[r2SCAN+U] V2O3F (Amm2) (remark: without LO-TO splitting): ω_max(Γ) = 730 cm⁻¹
[r2SCAN+rVV10] Ag2AsPSe4 (P1) (remark: without LO-TO splitting): ω_max(Γ) = 376 cm⁻¹
[PBEsol+U] EuIr4In2Ge4 (I-42m) (remark: without LO-TO splitting): ω_max(Γ) = 304 cm⁻¹
[r2SCAN+rVV10] Ag2AlAsSe4 (I-4) (remark: has imaginary modes; without LO-TO splitting): ω_max(Γ) = 338 cm⁻¹
[r2SCAN+rVV10] AcBrClF (R3m) (remark: without LO-TO splitting): ω_max(Γ) = 306 cm⁻¹
[r2SCAN+rVV10] Cs2AgVS4 (Fddd) (remark: without LO-TO splitting): ω_max(Γ) = 478 cm⁻¹
[DFT (r2SCAN)] Rb3TaO4 (Pnma) (remark: without LO-TO splitting): ω_max(Γ) = 845 cm⁻¹
[r2SCAN+U] Rb2CaMnF6 (Fm-3m) (remark: without LO-TO splitting): ω_max(Γ) = 488 cm⁻¹
[r2SCAN+U] BiCrTiO6 (P4_2nm) (remark: without LO-TO splitting): ω_max(Γ) = 743 cm⁻¹
[DFT (r2SCAN)] RuBe2 (P6_3/mmc) (remark: without LO-TO splitting): ω_max(Γ) = 798 cm⁻¹
[r2SCAN+rVV10] V2Te9 (C2/c) (remark: without LO-TO splitting): ω_max(Γ) = 260 cm⁻¹
[DFT (r2SCAN)] LiBF4·H2O (Pnna) (remark: has imaginary modes; without LO-TO splitting): ω_max(Γ) = 3765 cm⁻¹
[r2SCAN+rVV10] CuInSe2 (P3m1) (remark: without LO-TO splitting): ω_max(Γ) = 235 cm⁻¹ [experiment: CuInSe2 (I-42d): highest zone-centre phonon 212 cm⁻¹ (unpolarised far-infrared reflectivity)]
[DFT (r2SCAN)] Gd2W4O15 (P2_1/c) (remark: without LO-TO splitting): ω_max(Γ) = 1009 cm⁻¹
[r2SCAN+rVV10] C2H7GdO8S (P-1) (remark: without LO-TO splitting): ω_max(Γ) = 3577 cm⁻¹
[DFT (r2SCAN)] SrMgGe (P4/nmm) (remark: without LO-TO splitting): ω_max(Γ) = 278 cm⁻¹
[r2SCAN+rVV10] UO2F2 (R-3m) (remark: without LO-TO splitting): ω_max(Γ) = 968 cm⁻¹
[DFT (r2SCAN)] Co8Al (I4/mmm) (remark: without LO-TO splitting): ω_max(Γ) = 334 cm⁻¹
[r2SCAN+U] LiMnFeO4 (Imma) (remark: without LO-TO splitting): ω_max(Γ) = 629 cm⁻¹
[r2SCAN+rVV10] Sr3Ga2As4 (C2/c) (remark: without LO-TO splitting): ω_max(Γ) = 243 cm⁻¹
[r2SCAN+U] Ga2Cr4O9 (P-3c1) (remark: without LO-TO splitting): ω_max(Γ) = 713 cm⁻¹
[PBEsol+U] LaMoO4 (C2/c) (remark: without LO-TO splitting): ω_max(Γ) = 770 cm⁻¹
[DFT (r2SCAN)] BaNb2F11 (Ibam) (remark: has imaginary modes; without LO-TO splitting): ω_max(Γ) = 636 cm⁻¹
[DFT (r2SCAN)] Ag3BiSe4 (C2/m) (remark: without LO-TO splitting): ω_max(Γ) = 191 cm⁻¹
[r2SCAN+U] Y2NiPdO6 (P2_1/c) (remark: without LO-TO splitting): ω_max(Γ) = 599 cm⁻¹
[r2SCAN+U+rVV10] Tl3FeCl5 (I422) (remark: has imaginary modes; without LO-TO splitting): ω_max(Γ) = 304 cm⁻¹
[DFT (r2SCAN)] LaInO3 (P63/mmc) (remark: without LO-TO splitting): ω_max(Γ) = 635 cm⁻¹
[r2SCAN+U] MnSiO3 (C2/c) (remark: without LO-TO splitting): ω_max(Γ) = 1034 cm⁻¹
[DFT (r2SCAN)] LaAgOTe (P4/nmm) (remark: without LO-TO splitting): ω_max(Γ) = 406 cm⁻¹
[DFT (r2SCAN)] Ba2Y(BO3)2Cl (P2_1/m) (remark: without LO-TO splitting): ω_max(Γ) = 1349 cm⁻¹
[DFT (r2SCAN)] Ca3V2O3S4 (P6_3) (remark: without LO-TO splitting): ω_max(Γ) = 843 cm⁻¹
[DFT (r2SCAN)] Na5ErMo4O16 (I41/a) (remark: without LO-TO splitting): ω_max(Γ) = 936 cm⁻¹